| Compound | Symmetry | Case | Functional | Result | measured |
|---|---|---|---|---|---|
| trigonal B6AsN5 | P31m, no. 157 | - | DFT-PBEsol | CBM effective mass 0.39 mₑ | - |
| tetragonal Rh2PtAl | P4/mmm, no. 123 | - | DFT-r2SCAN | ρ0λ within the basal plane 7.859 10⁻¹⁶ Ω m²; product of resistivity and electron mean free path along the c direction 7.280 10⁻¹⁶ Ω m² | - |
| cubic SrTiO3 | Pm-3m | +3.38% shear strain between [110] and [001] | DFT-HSE06 | calculated smallest direct gap 3.530 eV | unstrained SrTiO3 (cubic perovskite, Pm-3m): smallest direct gap 3.77 eV (single crystal, 300 K, spectroscopic ellipsometry) |
| trigonal LuZr3In2 | P-3m1, no. 164 | - | DFT (LDA) | density of states within about 0.2 eV of the Fermi energy 0.982 states/eV per atom | - |